Simulation summary

* beryllium (P6_3/mmc), at a pressure of 12 GPa: PET-OMAD-S (machine-learned potential) wavenumber of the lowest-lying optical phonon at the Brillouin zone centre (negative if imaginary) 497.1 cm^-1
* NiCoIn (P3m1): DFT (PBEsol) enthalpy of formation 0.1 eV atom⁻¹
* Y2Sc2AlIn3N8 (P2), [001] axis strained uniaxially by +1.5%: DFT (PBE) length of lattice vector a 5.673 angstrom, b 6.607 angstrom, lattice constant c 5.767 angstrom, mass density 6.115 g/cm^3, average nearest-neighbour interatomic distance 2.231 angstrom, minimum first-shell coordination distance d_min of Sc 2.201 angstrom
* PbGe2SiO8 (Cmm2), with the lattice vectors of WGe2SiO8: HSE03 calculated minimum vertical band gap 2.727 eV
* Na4SrS2F2 (P4/mmm): PBE+D4 enthalpy of formation -1.8 eV atom⁻¹
* Pd3Ni3GeSi2 (P-6), at a pressure of 4 GPa: DFT (PBEsol) length of lattice vector a 6.111 angstrom, lattice constant c 3.440 angstrom, mass density 9.314 g/cm^3, average nearest-neighbour interatomic distance 2.354 angstrom, minimum first-shell coordination distance d_min of Ni 2.302 angstrom, d_max from Ni to its first coordination shell 2.336 angstrom
* La2ScAlO6 (I4/m), +0.5% isotropic strain within the (100) plane: DFT (PBEsol) calculated energy gap 3.4 eV
* NiBNP (P-6m2): DFT (PBE) (remark: doubtful) average Fermi velocity 2.818 10⁵ m/s
* V3Nb2C5 (I4/mmm): PET-MAD-S 1.6 (machine-learned potential) Voigt–Reuss–Hill shear modulus 149.6 GPa, Young's modulus E in the Hill approximation 374.4 GPa, elastic stiffness constant C11 443.0 GPa, elastic stiffness constant C12 211.9 GPa, elastic stiffness constant C13 95.27 GPa, elastic stiffness constant C33 564.0 GPa
* Nb2Mo (P-3m1): optB88-vdW (remark: doubtful) average Fermi velocity 6.208 10⁵ m/s
* Rb3TaO8 (I-42m), [100] axis strained uniaxially by -1.2%: DFT (LDA) calculated energy gap 3.4 eV
* MoSTe (R3m): PBE+D3(BJ) calculated energy gap 0.4 eV
* SiGe7 (P3m1), -3% uniaxial strain along [0001]: DFT (PBEsol) average transverse strain 0.606 %
* Al4NPAs2 (I-4): MACE-MPA-0+D3(BJ) (machine-learned potential) elastic stiffness constant C44 56.46 GPa, Poisson's ratio from the Hill-averaged bulk and shear moduli 0.338, empirically estimated Vickers hardness 5.971 GPa, polycrystalline longitudinal elastic wave velocity vl 6.837 km/s, polycrystalline shear wave velocity 3.383 km/s, Debye temperature derived from elastic moduli 429.9 K
* smithsonite (zinc carbonate), +1.6% isotropic strain within the (0001) plane: DFT (r2SCAN) strain energy 4.375 meV atom⁻¹, average in-plane stress (tensile positive) 4.628 GPa
* GeSi3 (Fmm2), +2% isotropic strain within the (100) plane: Tersoff (force field) average volume per atom 23 Å^3/atom
* Ti4S5Se3 (P3m1), P3m1 ordered phase, 10% dissimilar pairs: rev-vdW-DF2 (remark: doubtful: it includes the strain energy of another functional's geometry) enthalpy of formation -1.2 eV atom⁻¹
* CdZnS2 (Cm), [001] axis strained uniaxially by +0.5%: DFT (LDA) hole eff. mass (directional harmonic avg.) 0.329 m_0, strain energy 0.124 meV atom⁻¹, σ (uniaxial, tension positive) 0.371 GPa
* K2TaSbO6 (P4/mmm): HSE03 calculated minimum vertical band gap 2.344 eV
* CoNi3 (P6_3/mmc): DFT (LDA) (remark: doubtful: it includes the strain energy of another functional's geometry) enthalpy of formation 0.0 eV atom⁻¹
* Tl2Ga2SbBi3 (Pm): revTPSS calculated energy gap 0.0 eV
* Sc2InAlGaN5 (Cm), +3% biaxial strain in the (001) plane, other dimensions held: DFT (PBE) average nearest-neighbour interatomic distance 2.129 angstrom, minimum first-shell coordination distance d_min of Ga 2.026 angstrom, d_max from Ga to its first coordination shell 2.188 angstrom
* Ba2NbSnSe6 (P4/mmm): SevenNet-l3i5 (machine-learned potential) average volume per atom 30 Å^3/atom
* Ge2TiZrO6 (P4/mmm): DFT (r2SCAN) average volume per atom 13 Å^3/atom
* SbAgF4 (R-3m): mBJ calculated energy gap 3.5 eV
* cubic zirconium oxysulfide: PET-OMat-S+D3(BJ) (machine-learned potential) average volume per atom 15 Å^3/atom [lab value: volume = 15.40 Å³/atom (diffraction)]
* Sc2YAlO6 (R3): MACE-MPA-0+D3(BJ) (machine-learned potential) (remark: without LO-TO splitting) highest Γ-point phonon frequency 673 cm^-1
* GeHf5N8 (I-4): PET-OMat-S (machine-learned potential) enthalpy of formation -1.3 eV atom⁻¹
* Ga3AlN3P (P3m1), +1.5% biaxial strain in the (0001) plane: DFT (PBE) length of lattice vector a 3.412 angstrom, lattice constant c 11.09 angstrom, mass density 4.592 g/cm^3, average nearest-neighbour interatomic distance 1.999 angstrom, minimum first-shell coordination distance d_min of N 1.897 angstrom, d_max from N to its first coordination shell 2.059 angstrom
* Fe2CoPt (P2/m), with the lattice vectors of Fe2CoNi: DFT (PBE) magnetic moment per atom 1.8 μB per atom
* Sc2GaN3 (P-3m1), +0.5% isotropic strain within the (0001) plane: PET-OMAD-S (machine-learned potential) strain energy 0.757 meV atom⁻¹, average in-plane stress (tensile positive) 2.286 GPa
* MoSiC2 (P-4m2): DFT (r2SCAN) (remark: doubtful: it includes the strain energy of another functional's geometry) enthalpy of formation 0.4 eV atom⁻¹